HSE06 predicts that niobium arsenide [#109] (+2.4% biaxial strain in the (100) plane) has a volume of 17.7 Å³/atom. Experimentally, unstrained NbAs (I41md) has a volume of 17.39 Å³/atom (diffraction).
r²SCAN predicts that AgNi₇ [#123] has a net moment of 0.61 μB/atom.
BEEF-vdW predicts that Pb2Sb2O4BrCl [Amm2] has a volume of 20.7 Å³/atom.
MS-PBEl predicts that PbCdSe₂ [#160] has a mean electron mass of 0.27 m_e.
r²SCAN predicts that HfCu₄Zn [#216] has an energy of formation of -0.16 eV/atom.
PBEsol gives Mo₈Al₃B [#89] a lowest optical phonon at the zone centre (negative if imaginary) of 100.3 cm⁻¹.
SevenNet-l3i5+D3(BJ) (machine-learned potential) predicts that pyrophyllite dehydroxylate (Al₂Si₄O₁₁) (-0.75% uniaxial strain along [010]) has an energy relative to the unstrained cell of 0.344 meV/atom and a uniaxial stress, positive in tension of -1.117 GPa.
MACE-MPA-0 (machine-learned potential) predicts that Ga2Al5As2Sb5 [R3m] has a volume of 27.9 Å³/atom.
HISS gives PtIr₂CuAl₄ [#99] a calculated band gap of 0.00 eV.
r²SCAN predicts that Zr₂Zn₃In [#25] (remark: without LO-TO splitting) has a top optical phonon of 241 cm-1.
EAM (force field) gives TaW2Mo [Pm] a bulk modulus of 264 GPa.
WC predicts that L21 NbCo₂Al (-0.8% biaxial strain in the (001) plane) has a density of states within about 0.2 eV of the Fermi level of 0.397 states/eV per atom, a mean Fermi velocity of 2.890 10⁵ m/s, a spin polarisation near the Fermi level of 38.61 % and a largest spin moment on one atom of 0.930 μB. When unstrained NbCo2Al (Fm-3m) is measured, the ordered moment is 0.67 μB (for Co).
TASK gives ordered Ga₀.₂₅Al₀.₇₅P₀.₇₅Sb₀.₂₅ [#156] a mean electron mass of 0.20 m_e.
r²SCAN predicts that LuScSi [#139] has a density of states within about 0.2 eV of the Fermi level of 1.002 states/eV per atom, a shear modulus (Hill average) of 58.78 GPa, a Young's modulus (Hill average) of 142.5 GPa, an elastic constant C11 of 135.8 GPa, an elastic constant C12 of 50.69 GPa and an elastic constant C13 of 41.67 GPa.
HSE06 predicts that cubic tungsten trioxide has a calculated band gap of 1.73 eV. In experiments on WO3 (monoclinic, P21/c), the band gap is 2.8 eV.
OFR2 gives TaGeAs [#153] a density of states within about 0.4 eV of the Fermi level of 0.429 states/eV per atom and an energy of mixing from TaGe2 and TaAs2 in the P6222 structure of 7.751 meV/atom.